First-principles data

tetragonal TaAs (tantalum monoarsenide) [I41md, No. 109], (001) plane strained biaxially by -0.8% by GGA-PBEsol -> theoretical band gap E_g 0.00 eV
monoclinic VCoCa3O6 [C2/c, No. 15] by r²SCAN -> magnetization M 0.36 Bohr magnetons per atom
CrN [P-6m2], -2.4% biaxial strain in the (11-20) plane by TPSS -> theoretical band gap E_g 0.00 eV
tetragonal MnBaSb2 [I4/mmm, No. 139] by GGA-PBEsol (remark: not the ground state) -> electronic DOS in a window of about ±0.2 eV centered on the Fermi energy 0.716 states/eV per atom, spin polarisation near the Fermi level -6.11 %, maximum spin magnetic moment on a single atom 3.401 Bohr magnetons; vs experimental value: ordered moment 3.95 μB (for Mn, at 4 K, by neutron diffraction, on a single crystal)
hexagonal Ni3Ti2Si [P63/mmc, No. 194] by GGA-PBE -> magnetization M 0.00 Bohr magnetons per atom
rock salt NaCl [Fm-3m, No. 225] by PBEsol+SOC -> effective mass of electrons 0.39 m_0
monoclinic VBiSe4 [Cm, No. 8], under 0.5 GPa by DFT-LDA -> volume 22.5 Å3/atom
InGaSe2 [I222], +2% biaxial strain in the (001) plane, other dimensions held by GGA-PBE (remark: doubtful: the gap is so narrow that the bands may be inverted) -> effective mass of electrons 0.43 m_0
rhombohedral Zr3HfCN3 [R3m, No. 160], (0001) plane strained biaxially by +2.4% by GGA-PBE -> volume 12.7 Å3/atom
trigonal NbTi2N3 [P-3m1, No. 164] by revTPSS -> electronic DOS in a window of about ±0.2 eV centered on the Fermi energy 0.452 states/eV per atom
La3Re2O10 [C2/m], -2.25% biaxial strain in the (001) plane, other dimensions held by LAK -> magnetization M 0.07 Bohr magnetons per atom
L10 CuNi, uniaxially strained by +0.5% along [110] by optB88-vdW (remark: doubtful) -> electronic DOS in a window of about ±0.2 eV centered on the Fermi energy 1.187 states/eV per atom
NaCrO2 [C2/m], at 4.5 GPa by GGA-PBE -> theoretical band gap E_g 1.63 eV
monoclinic ZrHfSi2 [P21/c, No. 14], uniaxially strained by -1.5% along [001] by GGA-PBEsol -> theoretical band gap E_g 0.00 eV
hexagonal WVC2 [P-6m2, No. 187] by SevenNet-l3i5 (machine-learned potential) -> formation enthalpy -0.03 eV per atom
K4AgInH8 [Cmmm] by GGA-PBE -> volume 20.7 Å3/atom
Y3Sc4N7 [C2/m], C2/m order with 43% unlike pairs by PET-OMAD-S (machine-learned potential) -> formation enthalpy -1.96 eV per atom
cubic SnFe3 [Fm-3m, No. 225] by MACE-MPA-0 (machine-learned potential) -> bulk modulus B 161 GPa
Cd2SnO4 [Imma], on the lattice of Zn2SnO4 by r²SCAN -> average distance from each atom to its closest neighbor 2.015 Å, Cd-site bond distance averaged over the first neighbor shell 2.112 Å
Zn3SeTe2 [I-4m2], I-4m2 order by GGA-PBEsol -> lattice parameter a 4.190 Å, unit-cell edge length c 17.68 Å, volumetric mass density 5.674 g/cm³, average distance from each atom to its closest neighbor 2.543 Å
NaCl-type caesium bromide by DFT-LDA -> volume 44.1 Å3/atom
trigonal NbLiNaS2 [P3m1, No. 156] by LDA (VWN) -> electronic DOS in a window of about ±0.2 eV centered on the Fermi energy 0.437 states/eV per atom
cubic Pb3Mg [Pm-3m, No. 221], at the lattice parameters of MgIn3 by r²SCAN (remark: doubtful) -> ⟨v_F⟩ 8.307 10⁵ m/s
tetragonal InNaTe2 [I4/mcm, No. 140] by GGA-PBE -> volume 32.8 Å3/atom; vs experimental value: volume 31.53 Å³/atom (diffraction)
thortveitite-type indium digermanate, uniaxially strained by -1.2% along [001] by HSEsol -> theoretical band gap E_g 3.72 eV; vs experimental value: unstrained In2Ge2O7 (C2/m): band gap 4.43 eV
2H-aluminum monophosphide, under 2 GPa by HSE06@PBE -> theoretical minimum direct band gap 3.307 eV; vs experimental value: AlP (zincblende, F-43m) at ambient pressure: smallest direct gap 3.63 eV (4 K, optical)
monoclinic SnGeO4 [P2/c, No. 13], (001) plane strained biaxially by -1% by WC -> volume 10.7 Å3/atom
WNb4C5 [R-3m] by r2SCAN+rVV10 -> electronic DOS in a window of about ±0.2 eV centered on the Fermi energy 0.395 states/eV per atom
orthorhombic ZnCdSiO4 [Imma, No. 74] by GGA-PBE -> hole conductivity effective mass (directional harmonic mean) 1.037 m_0
trigonal AlGa3NSb3 [P3m1, No. 156] by SevenNet-l3i5 (machine-learned potential) -> volume 25.1 Å3/atom
monoclinic NiK2F5 [C2/m, No. 12] by PBE+U -> lattice parameter a 13.08 Å, lattice parameter b 5.764 Å, unit-cell edge length c 7.322 Å, angle between the a and c axes of the conventional cell 117.5 °
α-quartz silicon(IV) oxide [P3221, No. 154], (0001) in-plane biaxial strain of -3%, no out-of-plane cell relaxation by revPBE -> lowest zone-center optical phonon frequency (negative if imaginary) 119.4 1/cm